DFT results

Within HSE06, Cd₄HgZnS₆ (P3m1) is found to have an average volume per atom of 25 Å3/atom.
Within PBEsol, SrCaNI (P3̄m1) (-0.5% biaxial strain in the (0001) plane) is found to have an average volume per atom of 24 Å3/atom.
Within MACE-MPA-0 (machine-learned potential), InGa₂Al₂P₃Sb₂ (Cm) is found to have an average volume per atom of 25 Å3/atom.
Within r2SCANh, Cs₃Ta₂NbO₉ (Cmmm) is found to have an average volume per atom of 14 Å3/atom.
Zr3PdAu5Al3 (Imm2) was studied in HSEsol+SOC, where its average volume per atom equals 17 Å3/atom.
Within BEEF-vdW, Ta3Rh5 (Cmmm) is found to have an average volume per atom of 16 Å3/atom.
KHO (Cmc2₁) was studied in r2SCAN+D3(BJ)+SOC, where its average volume per atom equals 13 Å3/atom. Experiment gives KHO (P21/c) a volume of 14.04 Å³/atom (diffraction).
Within PBEsol, Sc₂SbO₂ (I4/mmm) is found to have an average volume per atom of 16 Å3/atom.